DFT-PBEsol gives CuBa2Tl2O6 (space group I4/mmm) (-1% uniaxial strain along [001]) (remark: doubtful) a uniaxial stress (+ tensile, − compressive) of -0.947 GPa.

PET-MAD-S 1.6 (machine-learned potential) predicts that Pb2Cs2Cl3Br3 (space group Pmmm) has a ΔHf of -1.69 eV/atom.

DFT-PBE predicts that ZnGeN2 (space group P3m1) (+1.6% uniaxial strain along [11-20]) has a mean lateral strain ε_lat of -0.386 %.

DFT-PBEsol gives OsNaBa2O6 (space group Fm-3m) a magnetic moment of 0.00 μB/atom. Experiment gives OsNaBa2O6 (Fm-3m) a saturation moment per atom of 0.02 μB (magnetization).

SevenNet-0 (machine-learned potential) gives MoTiK2O6 (space group Amm2) a mean atomic volume of 13.4 Å3/atom.

DFT (LDA) predicts that Al4CoRh (space group P4/mmm) has a ΔHf of -0.58 eV/atom.

DFT-PBEsol gives GeSi5 (space group I-4m2) (-1.5% biaxial strain in the (110) plane) (remark: without LO-TO splitting) a highest optical phonon frequency at Γ of 507 cm^-1.

WC gives Ga5PAs4 (space group I-4) a directionally averaged hole effective mass (harmonic mean) of 0.088 m₀, a G_Hill of 43.33 GPa, a Hill Young's modulus EH of 108.8 GPa, a C11 of 123.3 GPa and a C12 of 44.88 GPa.

Stillinger-Weber (force field) gives Hg5Se2Te3 (space group R3m) (remark: without LO-TO splitting) a highest optical phonon frequency at Γ of 206 cm^-1.

MACE-MPA-0 (machine-learned potential) predicts that Zr3CN2 (space group C2/m) (remark: without LO-TO splitting) has a highest optical phonon frequency at Γ of 538 cm^-1.

DFT-PBEsol gives In2GaP3 (space group Imm2) (+6.75% shear strain between [010] and [001]) a calculated Eg (direct) of 0.596 eV.

DFT (LDA) predicts that InSb (space group P63/mmc) (remark: doubtful: it includes the strain energy of another functional's geometry) has an energy relative to wurtzite of 110.5 meV atom⁻¹.

DFT-r2SCAN predicts that GaZnPS (space group R3m) (-0.5% biaxial strain in the (0001) plane) has a mean atomic volume of 19.9 Å3/atom.

DFT-PBE predicts that HgGeAsBi (space group R3m) has a theoretical density of 7.294 g/cm³, an average nearest-neighbor distance of 2.673 Å, a length of lattice vector a of 4.343 Å and a ⟨dNN⟩ (As site, 4-fold coordination) of 2.624 Å.

DFT-PBEsol gives LuSc3N (space group Pm-3m) a DOS near EF (about ±0.2 eV) of 1.563 states/eV per atom, a G_Hill of 27.63 GPa, a Hill Young's modulus EH of 74.85 GPa, a C11 of 104.8 GPa, a C12 of 76.24 GPa and a C44 of 42.84 GPa.

GFN1-xTB (tight binding) predicts that Mo2S3Se (space group P3m1) (remark: doubtful: it relaxed to a cell whose proportions differ from the given one's by over 8%) has a calculated bandgap energy of 0.75 eV. Experiment gives Mo2S3Se (alloy, P63/mmc) an optical gap of 1.79 eV (1 layer, photoluminescence).